DFT results

rhombohedral GeSb2Te4(10-11) in R-3m, 11.0 Å thin film
functional: DFT (PBEsol)
surface energy: 0.35 J/m2

rhombohedral ZrSiC2 in R3m, point defect As(C) (3-fold site), site fraction 1/14
functional: DFT (PBEsol)
lattice constant a: 3.336 Å
lattice constant c: 16.98 Å
mean distance from the doped site to its 3 nearest neighbours: 2.461 Å
change in volume per atom: 3.627 %

beta-Ga2O3(1 0 0) in C2/m, 11.9 Å thin film
functional: DFT (PBEsol)
electron affinity: 4.88 eV
observed: electron affinity = 4 eV (single crystal, (100) face, photoemission spectroscopy)

rock-salt HfN(0 0 1), 11.2 Å thin film
functional: MACE-MPA-0 (machine-learned potential)
surface energy: 1.38 J/m2

cubic Cd4Te3S in P-43m
functional: DFT (PBE)
bulk modulus: 39 GPa

face-centered cubic Ru
functional: DFT (PBE)
volume: 13.8 Å³/atom
observed: Ru (P63/mmc): volume = 13.55 Å³/atom (diffraction)

In2AlGaZn2O8 in R3m
functional: r2SCAN meta-GGA
volume: 11.4 Å³/atom

HfSeTe, point defect Sb(Se) in a sheet, 8.33% Sb doping
functional: DFT (PBEsol)
density of states within about 0.4 eV of the Fermi level: 0.202 states/eV per atom

wurtzite CdSe(10-10), 15.2 Å thin film
functional: MS2
ionization potential: 5.84 eV
observed: CdSe (wurtzite, P63mc): ionisation energy = 6.62 eV (photothreshold)

triclinic Hf3ZrO8 in P1
functional: r2SCAN+D3(BJ)-ATM
hole mass (harmonic mean over directions): 1.921 m_e
energy of mixing from ZrO2 and HfO2 in the Pca21 structure: 0.109 meV/atom

rhombohedral MgCdS2(11-20) in R-3m, 15.2 Å thin film
functional: r2SCAN meta-GGA
calculated smallest direct gap: 1.333 eV

InAs in R-3m, Fe substituting for In, under +0.8% of biaxial strain in the (111) plane, 1 in 16
functional: LAK
remark: doubtful: the k-mesh, or the interpolation on it, may be too coarse
density of states within about 0.4 eV of the Fermi level: 0.478 states/eV per atom

3C-AlN, point defect Ge(Al), site fraction 1/27
functional: revPBE+D3
remark: doubtful: it includes the strain energy of another functional's geometry
substitution energy: 4.20 eV

In2O3 in Pbca, neutral In vacancy (site 1 of 2), 40-atom cell
functional: DFT (PBEsol)
net spin moment of the cell: 3 μB
largest spin moment on one atom: 0.736 μB

tetragonal TiNbCN(1 1 0) in P4/mmm, 4.4 Å thin film
functional: DFT (PBE)
calculated band gap: 0.00 eV

Ga4AlAs3PSb in Cm
functional: PBE+D3(BJ)
remark: doubtful: it includes the strain energy of another functional's geometry
formation energy: -0.29 eV/atom

In2SeS in R3m, sheet, 3 layers
functional: PBE+D3(BJ)
mean distance to the nearest neighbour: 2.598 Å
height between the outermost atoms: 21.64 Å
mean spacing of the layers: 8.186 Å

monoclinic NbW2Si6(1 1 0) in C2/m, 8.6 Å thin film
functional: DFT (PBEsol)
density of states within about 0.2 eV of the Fermi level: 0.440 states/eV per atom

orthorhombic ZrPbPBr in Pmn2_1
functional: PBE+D3(BJ)
formation energy: -0.79 eV/atom

monoclinic Zn6AsP2Br3 in P2
functional: DFT (PBEsol)
formation energy: -0.37 eV/atom

monoclinic TaWSi4 in C2/m, point defect Si(W) (q = 0), 36-atom cell, chemical potentials of the pure elements
functional: MACE-MPA-0 (machine-learned potential)
formation energy: 3.67 eV

Ni6MoSi6 in P6/mmm, (10-11) surface, 11.0 Å film
functional: DFT-LDA
density of states within about 0.2 eV of the Fermi level: 0.632 states/eV per atom

rhombohedral BeGeAs2(11-20) in R3m, 5.8 Å thin film
functional: DFT (PBE)
remark: doubtful
density of states within about 0.2 eV of the Fermi level: 0.262 states/eV per atom

monoclinic Cd4HfSnO8 in P2/m
functional: DFT (PBE)
energy of mixing from Cd2SnO4 and Cd2HfO4 in the Pbam structure: 0.405 meV/atom

rhombohedral Hf3S5Se in R3, 2D slab, 3-layer
functional: PBE+D3(BJ)
electron affinity: 5.17 eV

Zr5ScVTe2 in Amm2
functional: r2SCAN meta-GGA
volume: 21.8 Å³/atom

LuTaO4 in I41/amd
functional: MACE-MPA-0 (machine-learned potential)
elastic constant C11: 237.6 GPa
elastic constant C12: 101.2 GPa
elastic constant C13: 88.59 GPa
elastic constant C33: 249.7 GPa
elastic constant C44: -83.21 GPa
highest zone-centre vibration of the computed cell: 900.8 cm⁻¹

cubic SrHfO3 in Pm-3m, neutral Sr vacancy, 40-atom cell, from the pure elements
functional: DFT (PBE)
formation energy: 7.68 eV

tetragonal SrBiS2F in P4/nmm, 2D slab, 2-layer
functional: r2SCAN+D3(BJ)
ionization potential: 5.28 eV

orthorhombic HfTaSi(1 1 0) in Fmmm, 6.7 Å thin film
functional: WC
density of states within about 0.2 eV of the Fermi level: 0.961 states/eV per atom

orthorhombic FeCo2Sn3 in Pmma
functional: DFT (PBE)
formation energy: -0.05 eV/atom

zinc-blende SiGe(1 1 0) in F-43m, film thickness: 13.8 Å, termination: H
functional: HSE06@PBE
ionization potential: 4.79 eV